WAlCN (P3m1, #156); r2SCAN meta-GGA; volume 11.8 Å³/atom
rhodium (Fm-3m, #225); SCAN; volume 13.5 Å³/atom; vs lab value: volume = 13.75 Å³/atom (diffraction)
3C-SiC (F-43m), +1% uniaxial strain along [110]; PBE+D3(BJ); volume 10.3 Å³/atom; vs lab value: unstrained SiC (F-43m): volume = 10.35 Å³/atom (diffraction)
rhombohedral aluminum carbide (R-3m, #166), ε_biax = +0.5% in the (0001) plane; GGA-PBEsol; volume 11.6 Å³/atom; vs lab value: unstrained Al4C3 (R-3m): volume = 11.42 Å³/atom (diffraction)
B2AsSb (R3m, #160); PET-OMat-S+D3(BJ) (machine-learned potential); volume 15.7 Å³/atom
MoTa3 (P4/mmm, #123); GGA-PBE; volume 17.6 Å³/atom
GaScN2 (R-3m, #166); r2SCAN+rVV10; volume 10.4 Å³/atom
WC-type tantalum carbide; r2SCAN meta-GGA; volume 11.5 Å³/atom; vs lab value: TaC (Fm-3m): volume = 11.04 Å³/atom (diffraction)
Al2InSb3 (I-4m2, #119); SCAN; volume 31.0 Å³/atom
cesium dichloroiodide (R-3m, #166); PET-OMat-S (machine-learned potential); volume 39.1 Å³/atom; vs lab value: volume = 35.27 Å³/atom (diffraction)
RuRhAl2 (P4/mmm), 2 + 2 superlattice; GGA-PBEsol; volume 13.1 Å³/atom
Heusler InAu2Sc; DFT-LDA; volume 18.0 Å³/atom; vs lab value: volume = 18.73 Å³/atom (diffraction)
infinite-layer CuCaO2, ε_biax = +1% in the (100) plane; GGA-PBE; volume 12.3 Å³/atom
MoNb (Pm-3m, #221); PET-OMAD-S (machine-learned potential); volume 16.3 Å³/atom
NiHfGe (F-43m, #216); vdW-DF-cx; volume 16.4 Å³/atom
NiB (Cmcm), +1% biaxial strain in the (001) plane; PET-MAD-S 1.6 (machine-learned potential); volume 8.0 Å³/atom; vs lab value: unstrained NiB (Cmcm): volume = 8.02 Å³/atom (diffraction)
D022 titanium trialuminide; GGA-PBEsol; volume 15.6 Å³/atom
Cu2ICl (P-4m2, #115); GFN1-xTB (tight binding); volume 25.1 Å³/atom
fluorite-type purple plague; PET-OMAD-S (machine-learned potential); volume 18.0 Å³/atom; vs lab value: volume = 18.00 Å³/atom (diffraction)
TiVC2 (P4/mmm); GGA-PBE; volume 9.6 Å³/atom
NaNO2 (Imm2); PET-MAD-S 1.6 (machine-learned potential); volume 13.0 Å³/atom; vs lab value: volume = 13.92 Å³/atom (diffraction)
AlB2-type MgB2 (P6/mmm); PET-OMat-S (machine-learned potential); volume 9.6 Å³/atom; vs lab value: volume = 9.68 Å³/atom (diffraction)
CaGaSiH (P3m1), -3% biaxial strain in the (0001) plane; MACE-MPA-0 (machine-learned potential); volume 16.3 Å³/atom; vs lab value: unstrained CaGaSiH (P3m1): volume = 17.26 Å³/atom (diffraction)
rock-salt lanthanum monosulfide, ε_biax = -1% in the (001) plane; PET-OMAD-S (machine-learned potential); volume 24.3 Å³/atom; vs lab value: unstrained LaS (Fm-3m): volume = 25.08 Å³/atom (diffraction)
strontium (Fm-3m, #225); revPBE; volume 57.5 Å³/atom; vs lab value: volume = 56.32 Å³/atom (diffraction)
zinc-blende cadmium sulfide; GGA-PBEsol; volume 24.8 Å³/atom; vs lab value: volume = 24.81 Å³/atom (diffraction)
lithium zirconium nitride (P-3m1, #164), ε_biax = +0.8% in the (0001) plane; r2SCAN meta-GGA; volume 10.2 Å³/atom
rhombohedral barium titanate (R3m, #160), ε_biax = +1.5% in the (0001) plane; PET-OMAD-S+D3(BJ) (machine-learned potential); volume 12.7 Å³/atom; vs lab value: unstrained BaTiO3 (R3m): volume = 12.84 Å³/atom (diffraction)
wurtzite magnesium selenide, under an applied pressure of 3 GPa; DFT-LDA; volume 24.0 Å³/atom
Sn2GeSi (P-4m2, #115), ε_biax = +1.2% in the (001) plane; GGA-PBE; volume 29.2 Å³/atom
V (Im-3m); SevenNet-l3i5 (machine-learned potential); volume 13.5 Å³/atom; vs lab value: volume = 13.73 Å³/atom (diffraction)
rhombohedral antimony, under an applied pressure of 1 GPa; GGA-PBEsol; volume 29.2 Å³/atom; vs lab value: Sb (R-3m) at ambient pressure: volume = 30.14 Å³/atom (diffraction)